Calculated properties

Calculations on ordered In0.5Ga0.5BP2 [Amm2] with DFT-PBEsol (remark: without LO-TO splitting) yield a highest Γ-point phonon frequency of 659 cm^-1. Calculations on Ti5Rh3 [P4/mmm] with DFT-r2SCAN yield a V/N of 15.1 Å³/atom. With PBE0, we obtain for RbNCO [R3m] a theoretical lowest direct bandgap of 6.610 eV. Calculations on CaCd3Zn [I4mm] with DFT-r2SCAN yield a V/N of 23.4 Å³/atom. With PET-OMAD-S (machine-learned potential), we obtain for TaRh2 [Cmmm] (under biaxial strain of +0.8% in the (001) plane) a lowest optical phonon frequency at Γ (imaginary shown as negative) of 87.96 cm^-1. With DFT-r2SCAN, we obtain for SrCa3Ag [Pm-3m] (remark: doubtful) a mean density of states in a window of roughly ±0.2 eV centred on EF of 1.095 states/eV per atom. With DFT-r2SCAN, we obtain for hexagonal diamond elemental silicon [P6_3/mmc] (under biaxial strain of +1.5% in the (0001) plane) a V/N of 20.6 Å³/atom. When unstrained Si (Fd-3m) is measured, the volume is 20.02 Å³/atom (298 K, diffraction). Calculations on Sc2TiPtN [P4/mmm] with DFT-HSE06 yield a theoretical bandgap of 0.00 eV. With DFT-HSE06, we obtain for BeGa2SiN4 [I-42m] (in the BeAl2SiN4 lattice) a theoretical lowest direct bandgap of 5.126 eV. With HSE06+D3(BJ), we obtain for SnS2 (stannic sulfide) [R-3m] a theoretical bandgap of 1.91 eV. When SnS2 (hexagonal, P-3m1) is measured, the band gap is 2.22 eV (300 K). Calculations on HfSi5C6 [R3] (under biaxial strain of +1.5% in the (0001) plane) with CHGNet 0.3.0 (machine-learned potential) yield a strain energy per atom of 3.588 meV/atom and a mean biaxial stress (tension positive) of 3.272 GPa. With DFT-PBEsol, we obtain for ordered In1.5Ga1.5N2As [P3m1] a V/N of 16.8 Å³/atom. With DFT-HSE06, we obtain for SnPb3STeSe2 [Pmm2] (-1% uniaxial strain parallel to [100]) a theoretical bandgap of 0.63 eV. With DSH, we obtain for ZnN6 [C2] (-1.6% biaxial strain in the (001) plane) a theoretical lowest direct bandgap of 6.699 eV. Calculations on InGaBi2 [P3m1] with DFT-PBEsol (remark: without LO-TO splitting) yield a highest Γ-point phonon frequency of 174 cm^-1. Calculations on ScNbO4 (scandium orthoniobate) [Cmc2_1] with DFT-HSE06 (remark: doubtful: two programs disagree under PBEsol) yield a smallest first-neighbour distance of oxygen of 1.783 angstrom. Calculations on Pt2Cu3Al3 [P-62m] with EAM (force field) (remark: without LO-TO splitting) yield a highest Γ-point phonon frequency of 331 cm^-1. Calculations on Sr2CdSe3 [Immm] with TM yield a V/N of 27.8 Å³/atom. Calculations on Co2CuAl [Fm-3m] with DFT-HSE06 yield a theoretical bandgap of 0.00 eV. With DFT-r2SCAN, we obtain for B2 ruthenium monoaluminide (ε = -4.5% along [111], all other strain components zero) a mean density of states in a window of roughly ±0.2 eV centred on EF of 0.698 states/eV per atom, an average electron speed at the Fermi level of 6.135 10⁵ m/s, a ħω_p (directional average) of 8.288 eV, a bare in-plane plasma frequency ωp,ab of 8.236 eV, a ħω_p,c of 8.391 eV and a (ρλ)_avg over directions of 5.478 10⁻¹⁶ Ω m². With DFT-PBEsol, we obtain for CaNiSi2 [R-3m] a compression modulus of 91 GPa. With OFR2, we obtain for Zr3In2Ga [P4/mmm] a mean density of states in a window of roughly ±0.2 eV centred on EF of 0.657 states/eV per atom. Calculations on ordered Mg0.25Cd0.75S0.5Se0.5 [R3m] with DFT (LDA) (remark: doubtful: it includes the strain energy of another functional's geometry) yield an enthalpy of formation of -0.73 eV atom⁻¹. Calculations on ordered Ti0.5Zr0.5WSi [I4mm] with r2SCAN+SOC yield a mean density of states in a window of roughly ±0.2 eV centred on EF of 0.439 states/eV per atom.